## In5GaAl2O12 (P1), +3% biaxial strain in the (100) plane, other dimensions held
DFT-LDA results
theoretical VBM–CBM gap: 1.32 eV

## NiMgGe (P4/nmm, No. 129), at the lattice parameters of NiAlGe
r²SCAN+rVV10 results
theoretical VBM–CBM gap: 0.00 eV

## SrSn5 (P6/mmm)
hybrid DFT (HSE06) results
theoretical VBM–CBM gap: 0.00 eV

## GaNbO4 (F-43m), on the lattice of AlNbO4
DFT-LDA results
theoretical VBM–CBM gap: 5.05 eV

## LaSn$_2$ (Fd$\bar{3}$m, No. 227)
hybrid DFT (HSE06) results
theoretical VBM–CBM gap: 0.00 eV

## Mg$_3$Rh$_3$Ge (R$\bar{3}$m, No. 166)
hybrid DFT (HSE06) results
theoretical VBM–CBM gap: 0.00 eV

## ordered Be$_2$Zr$_{0.5}$Ti$_{0.5}$ (Immm, No. 71), under biaxial strain of -1% in the (001) plane
PBEsol+DMFT results
theoretical VBM–CBM gap: 0.00 eV

## GaAl2N3 (I-4m2), -4.5% uniaxial strain along [001], other dimensions held
PBE0 results
theoretical VBM–CBM gap: 5.25 eV
expt.: GaAl2N3 (alloy, P63mc): band gap = 4.87 eV (film, optical transmittance and reflectance)

## Ti$_2$SO$_2$ (C2, No. 5)
DFT (PBEsol) results
theoretical VBM–CBM gap: 0.00 eV

## KAg$_2$SbSe$_4$ (I$\bar{4}$2m, No. 121), under biaxial strain of +1% in the (100) plane
optB88-vdW results
remark: doubtful: the gap is so narrow that the bands may be crossed or inverted
theoretical VBM–CBM gap: 0.11 eV

## RbBeAs (P-6m2)
DFT-LDA results
theoretical VBM–CBM gap: 0.70 eV

## Si3C (Pmn21), -1.5% biaxial strain in the (100) plane
DFT (r2SCAN) results
theoretical VBM–CBM gap: 0.00 eV

## CsLiMgS$_2$ (I$\bar{4}$m2, No. 119)
CAM-B3LYP results
theoretical VBM–CBM gap: 7.41 eV

## ordered Ba$_2$PCl$_{0.5}$Br$_{0.5}$ (P2/m, No. 10)
DSH results
theoretical VBM–CBM gap: 2.51 eV

## ordered Mg$_{0.5}$Zn$_{0.5}$Te (P$\bar{4}$m2, No. 115)
BLYP results
theoretical VBM–CBM gap: 1.66 eV

## RuGe (Pm$\bar{3}$m, No. 221)
hybrid DFT (HSE06) results
theoretical VBM–CBM gap: 0.00 eV
expt.: RuGe (B20 cubic, P213): band gap = 0.15 eV (ceramic, electrical resistivity)

## ordered In$_{0.25}$Ga$_{0.5}$Al$_{0.25}$Sb (P$\bar{4}$2m, No. 111)
DFT (r2SCAN) results
theoretical VBM–CBM gap: 0.47 eV

## Ti$_2$MoNi (P4/mmm, No. 123)
HSE03+SOC results
theoretical VBM–CBM gap: 0.00 eV

## Ge3SSeTe4 (P3m1)
HISS results
theoretical VBM–CBM gap: 0.00 eV

## Pd$_2$NiGa (P4/mmm, No. 123)
hybrid DFT (HSE06) results
theoretical VBM–CBM gap: 0.00 eV

## AgAu2Al (Cm)
DFT (r2SCAN) results
theoretical VBM–CBM gap: 0.00 eV

## ordered Hf$_{0.5}$Zr$_{0.5}$Se$_{1.5}$Te$_{0.5}$ (P3m1, No. 156), ε$_{biax}$ = +2% in the (0001) plane, all other strains zero
DFT (r2SCAN) results
remark: doubtful: the gap is so narrow that the bands may be crossed or inverted
theoretical VBM–CBM gap: 0.08 eV

## CaFe2O4-type strontium indate, uniaxial strain ∥ [001]: +2.4%
DD-r²SCANH results
theoretical VBM–CBM gap: 4.45 eV
expt.: unstrained SrIn2O4 (tunnel structure, Pnma): band gap = 3.6 eV

## ordered Mg$_{0.25}$Cd$_{0.5}$Zn$_{0.25}$Te (Pmm2, No. 25)
PBEsol+D3(BJ) results
theoretical VBM–CBM gap: 1.03 eV

## MgRh$_2$ (Fd$\bar{3}$m, No. 227)
HSEsol results
theoretical VBM–CBM gap: 0.00 eV

## Ba2MgInZn2Ga4 (C222), -0.5% biaxial strain in the (001) plane
DFT (PBEsol) results
theoretical VBM–CBM gap: 0.00 eV

## NaAg3HfS4 (P-43m), +3.38% shear strain between [001] and [110]
DFT (r2SCAN) results
theoretical VBM–CBM gap: 1.71 eV

## BaSrPBr (R3m, No. 160)
vdW-DF results
theoretical VBM–CBM gap: 1.92 eV

## PdAl$_2$ (Fm$\bar{3}$m, No. 225)
r²SCAN+SOC results
theoretical VBM–CBM gap: 0.00 eV

## TiIrCu (I4mm, No. 107)
hybrid DFT (HSE06) results
theoretical VBM–CBM gap: 0.00 eV

## ordered LaGe$_{0.5}$Si$_{0.5}$ (Pmc2$_1$, No. 26)
hybrid DFT (HSE06) results
theoretical VBM–CBM gap: 0.00 eV

## LiCuAl$_2$S$_4$ (I$\bar{4}$, No. 82)
GW (G0W0@r²SCAN) results
theoretical VBM–CBM gap: 3.42 eV